How well do first-principles methods describe CHO (P-1)?

Volume: calculated: r2SCAN+rVV10 8.95 Å³/atom | measured: 9.64 Å³/atom (160 K, diffraction)